Computed values

formula  symmetry  case  functional  remark  result  observed
tetragonal BaAu₃Ge  P4/nmm  In-on-Au substitution (site 1 of 3), doped with 16.7% indium  LDA  -  mean density of states in a window of roughly ±0.4 eV centred on EF 0.425 states/eV per atom  -
orthorhombic Sc₁₀TaGe₅  Amm2  distant dopant pair  mBEEF  doubtful: it includes the strain energy of another functional's geometry  pair interaction energy E_int (negative values indicate attraction) 0.271 eV  -
PtCo2Rh3Al6  Cmmm  -  PBEsol  -  formation enthalpy -0.89 eV per atom  -
trigonal La₃RhPt₂Sn₃  P31m  neutral Sn vacancy defect, 27-atom host supercell  r2SCAN+SOC  -  mean density of states in a window of roughly ±0.4 eV centred on EF 0.482 states/eV per atom  -
tetragonal La₆SnBi  P4/mmm  -  PBEsol  -  mean density of states in a window of roughly ±0.4 eV centred on EF 1.194 states/eV per atom  -
monoclinic ordered Sn₀.₅Ge₀.₅S₀.₇₅Se₁.₂₅  Pm  nanosheet, 2-layer slab  r2SCAN+rVV10  doubtful  ionisation energy 6.37 eV  -
monoclinic Sr₆N₂OF₃  C2/m  neutral native N interstitial, supercell size: 36 atoms, reference: pure elements  PET-MAD-S 1.6 (machine-learned potential)  -  E_form -1.90 eV  -
Mg₂Co₃Ga  -  slab cut parallel to the (101̄0) plane, around 8 Å in thickness, indices relative to the ordered structure's axes, outermost Co exchanged for Fe  PBEsol+DMFT  -  largest long-lived d-shell local moment in the paramagnetic state 2.402 μ_B; largest instantaneous d-shell magnetic moment 2.591 μ_B  -
tetragonal BaPd₂InGe (100)  P4/nmm  d_slab = 9.0 Å  PBEsol  -  surface energy 0.84 J/m²  -
rhombohedral MgSc₂Hf  R3̄m  neutral Sc-on-Hf antisite defect, supercell size: 36 atoms, reference: pure elements  LDA  doubtful: it includes the strain energy of another functional's geometry  E_form -0.06 eV  -
monoclinic H₂FePO₅  C2/c  N-on-O substitution (next to 2 H), doped with 10% nitrogen  r2SCAN  not the ground state  total spin moment ms of the cell 9 μ_B; max. atomic spin moment ms 3.828 μ_B  -
rhombohedral Si₆C  R3m  neutral Si vacancy defect (site 10 of 12), 42-atom host supercell  LDA  -  mean density of states in a window of roughly ±0.4 eV centred on EF 0.194 states/eV per atom  -
Cu3PSe4  Pmn21  Ag substituting for Cu (site 1 of 2), 1 in 12  r2SCAN0  -  theoretical max. energy gap near EF 1.972 eV; theoretical gap between the highest occupied and lowest unoccupied levels 1.972 eV  Cu3PSe4 (Pmn21): optical gap 1.4 eV (at room temperature, by diffuse reflectance, on a powder)
Co3PdNi  R3m  -  r2SCAN  -  mean density of states in a window of roughly ±0.2 eV centred on EF 0.943 states/eV per atom; spin polarization ratio near the Fermi energy -69.64 %; max. atomic spin moment ms 1.949 μ_B  -
tetragonal Pt₃Ni₂Au (110)  P4/mmm  d_slab = 3.9 Å  MACE-MPA-0 (machine-learned potential)  -  surface energy 1.71 J/m²  -
tetragonal MgW₄Ir₅  P4/mmm  Mn-on-W substitution (site 1 of 2), on 1 of 16 sublattice sites  PET-OMat-S (machine-learned potential)  -  ΔE_sub 0.12 eV  -
orthorhombic Fe₄CoIr₇  Cmmm  -  PBEsol  not the ground state  mean density of states in a window of roughly ±0.4 eV centred on EF 1.247 states/eV per atom; spin polarization ratio near the Fermi energy 2.27 %; isotropic shear modulus μ (Hill approximation) 173.6 GPa; isotropic Young's modulus in the Voigt–Reuss–Hill (VRH) scheme 420.2 GPa; highest Γ-point phonon frequency of the simulation cell 264.6 cm^-1; max. atomic spin moment ms 2.016 μ_B  -
CoCu₄  -  slab cut parallel to the (0001) plane, slab thickness ca. 10 Å, Miller indices {111} in the underlying cubic lattice, Fe substitution at the outermost Cu positions  PBEsol  -  magnetization M 1.33 Bohr magnetons per atom  -
tetragonal Sc₈InS₄  I4/m  neutral S vacancy defect, 26-atom host supercell  HSE06  -  mean density of states in a window of roughly ±0.4 eV centred on EF 0.501 states/eV per atom  -
hexagonal scandium monoselenide (ScSe)  P6̄m2  I-on-Se substitution, on 1 of 18 sublattice sites  LDA  -  mean density of states in a window of roughly ±0.4 eV centred on EF 1.002 states/eV per atom  -
CaGe2O5  P-1  Re substituting for Ca, 1 in 4  r2SCAN  -  total spin moment ms of the cell 3.074 μ_B  -
YScGe2  Pmc21  (110) surface, 9.4 Å film  SOGGA  -  mean density of states in a window of roughly ±0.2 eV centred on EF 0.487 states/eV per atom  -
monoclinic Cu₃AgCd₂Ge₂S₄Se₄  C2  -  PET-OMat-S (machine-learned potential)  -  atomic volume 22.8 Å3/atom  -
monoclinic La₈RuIrPt₂  P2/m  -  r2SCAN  -  unit-cell parameter a 6.763 Å; unit cell dimension b 8.650 Å; c 6.929 Å  -